With PBEsol, we obtain for Fe8Co2AlSn in I4/mmm, #139 a calculated bandgap of 0.00 eV. Calculations on NiPtPd8Bi2 in C2/m, #12 (at 1.5 gigapascals) with PBEsol yield a V/N of 15.6 Å³ per atom. With LDA, we obtain for Ca2MgCdO4 in Cmmm, #65 (remark: doubtful: it includes the strain energy of another functional's geometry) a Mg3CdO4–Ca3CdO4 mixing energy (Cmmm endmembers as reference) of 41.98 meV/atom. With r2SCAN, we obtain for Li2CaMgBr4Cl2 in P1, #1 a calculated bandgap of 5.43 eV. With r2SCAN, we obtain for TiCo2Si in Fm-3m a V/N of 11.7 Å³ per atom. With PBEsol, we obtain for Cs2NaZnF6 in Fm-3m, #225 (at 4 gigapascals) (remark: doubtful: the average over energy may be far from the value at the Fermi level itself, and can even change the other way) a density of electronic states g(E) within roughly 0.2 eV on either side of the Fermi level of 0.968 states/eV per atom. With MACE-MPA-0 (machine-learned potential), we obtain for ScZrCu2 in P4mm, #99 a GH of 40.48 GPa, a VRH Young's modulus of 105.9 GPa, a C11 of 132.8 GPa, a C12 of 71.46 GPa, a C13 of 78.46 GPa and a C33 of 109.1 GPa. Calculations on AgAl4 in P-6m2, #187 with r2SCAN yield a density of electronic states g(E) within roughly 0.2 eV on either side of the Fermi level of 0.363 states/eV per atom. With r2SCAN, we obtain for Ca2LaGaN in P4/mmm, #123 a ρ × λ parallel to the c axis of 17.57 10⁻¹⁶ Ω m². With HSE06, we obtain for ThIn2F6 in P-62m, #189 a calculated bandgap of 3.00 eV. Calculations on AgGaGeSeS3 in P1 with r2SCAN (remark: doubtful) yield a reciprocal of the direction-averaged inverse hole effective mass of 1.721 m_0. Experimentally, InN (P63mc) has a volume of 15.39 Å³/atom (diffraction). With PBEsol+D3(BJ), we obtain for cubic indium nitride a V/N of 15.1 Å³ per atom.